First-principles data

PdNi3B2 [Fmm2], uniaxial strain ∥ [100]: +2%, transverse dimensions constant
functional: r2SCAN meta-GGA
calculated bandgap energy: 0.0 eV

Fe3Ni5 [Cmmm]
functional: TM
magnetic moment per atom: 1.4 μB per atom

CH3Br [P21/c], on the lattice of CH3Cl
functional: rVV10
remark: doubtful
directional harmonic mean hole mass ⟨1/mh*⟩⁻¹: 2.502 m_0

Fe2S3N [C2/m], C2/m ordering, 0% unlike pairs
functional: HSE06 hybrid DFT
remark: doubtful: it includes the strain energy of another functional's geometry
relative energy vs. Pm ordering: 16.55 meV per atom

AgAuIn4 [Ama2]
functional: MACE-MPA-0 (machine-learned potential)
average volume per atom: 24 A^3/atom

CoNi2Si6 [I4/mmm]
functional: DFT (PBEsol)
average volume per atom: 13 A^3/atom

La3Cu4In4 [I-43m]
functional: PET-OMat-S (machine-learned potential)
bulk modulus: 66 GPa

SnGeSTe [Pm]
functional: r2SCAN0
calculated bandgap energy: 1.5 eV

hexagonal La2O3 [P-3m1], +3.6% [11-20]/[1-100] shear strain
functional: WC
calculated Eg (direct): 3.913 eV
lab value: La2O3 (C-form, Ia-3): optical gap = 5.6 eV (film, onset of strong absorption, UV absorption edge)

Al5N2PAs2 [R3m], R3m ordering, 40% unlike pairs
functional: r2SCAN meta-GGA
lattice constant a: 3.615 angstrom
cell length c: 44.96 angstrom
density: 3.365 g cm⁻³
mean nearest-neighbour distance: 2.123 angstrom

Cd2Hf3O8 [C2/m]
functional: DFT (PBEsol)
average volume per atom: 14 A^3/atom

SrY4Te5 [R-3m]
functional: r2SCAN meta-GGA
calculated bandgap energy: 0.0 eV

C10H24Cu2N4O8 [P-1]
functional: r2SCAN+D3(BJ)
remark: not the ground state; without LO-TO splitting
highest phonon wavenumber at q = 0 (without LO–TO splitting): 3177 cm^-1

Cr5Ir [P4/mmm], -3% equibiaxial strain in (100), other strain components zero
functional: GAM
remark: doubtful
magnetic moment per atom: 0.5 μB per atom

Ca2MgAuN [P4/mmm]
functional: DFT (PBEsol)
remark: without LO-TO splitting
highest phonon wavenumber at q = 0 (without LO–TO splitting): 526 cm^-1

TaNbMo2 [Pmmm]
functional: r2SCAN meta-GGA
wavenumber of the lowest-lying optical phonon at the Brillouin zone centre (negative if imaginary): 154.7 cm^-1

LaAu3As2 [C2/m]
functional: DFT (PBEsol)
E_f: -0.5 eV per atom

SrNb2S6 [P-31m]
functional: DFT-LDA
electron effective mass m*: 0.80 m_0

Cs2NbO3F [I4mm], in the Rb2NbO3F lattice
functional: DFT-LDA
directional harmonic mean hole mass ⟨1/mh*⟩⁻¹: 1.553 m_0

Sr2LuNbO6 [C2/m]
functional: DFT (PBEsol)
remark: without LO-TO splitting
highest phonon wavenumber at q = 0 (without LO–TO splitting): 789 cm^-1

Ag2Cu4Pt [Imm2]
functional: SOGGA
average volume per atom: 13 A^3/atom

Ag9Cu3Sn4 [Pm]
functional: SevenNet-0 (machine-learned potential)
E_f: 0.0 eV per atom

TiNiGe [P-6m2], in the TiIrGe lattice
functional: r2SCAN meta-GGA
remark: doubtful
magnetic moment per atom: 0.0 μB per atom

W3Pd2 [I4/mmm], +2% biaxial strain in the (110) plane
functional: TM
density of states within about 0.2 eV of the Fermi energy: 0.769 states/eV per atom

IrNi5 [P-62m]
functional: PBEsol+DMFT
largest screened d-shell local moment in the paramagnetic phase: 0.285 μ_B
largest instantaneous d-shell magnetic moment: 1.061 μ_B
m*/m_band: 1.750

KS [P63/mmc], atoms initially in the NiAs-type arrangement
functional: rSCAN
remark: doubtful: it includes the strain energy of another functional's geometry
total-energy difference E − E_P-62m: 617.0 meV per atom

Mo2RhAl [P4/mmm]
functional: HSE06 hybrid DFT
calculated bandgap energy: 0.0 eV

B-Ta2O5, +1.5% axial strain in the [100] direction
functional: MACE-MPA-0 (machine-learned potential)
average volume per atom: 12 A^3/atom
lab value: unstrained Ta2O5 (Pmmm): volume = 12.73 Å³/atom (diffraction)

CoNiAl3 [Imm2], (100) biaxial strain, ε = -0.5%
functional: r2SCAN meta-GGA
lattice constant a: 2.772 angstrom
unit cell dimension b: 3.633 angstrom
cell length c: 12.71 angstrom
density: 5.155 g cm⁻³
mean nearest-neighbour distance: 2.389 angstrom
shortest Co–neighbor distance in the first coordination shell: 2.381 angstrom

Na5HF4 [C2/m], (010) biaxial strain, ε = +1%
functional: r2SCAN meta-GGA
average volume per atom: 12 A^3/atom

Ti6W5Al [Immm], +1.5% axial strain in the [100] direction
functional: EAM (force field)
energy relative to the unstrained structure: 2.706 meV per atom
σ_uniaxial (tensile > 0): 3.443 GPa

Zr4N5 [I4/m], (001) biaxial strain, ε = -0.8%
functional: r2SCAN meta-GGA
density of states within about 0.2 eV of the Fermi energy: 0.185 states/eV per atom
energy relative to the unstrained structure: 1.918 meV per atom
mean in-plane stress σ∥ (positive = tensile): -2.706 GPa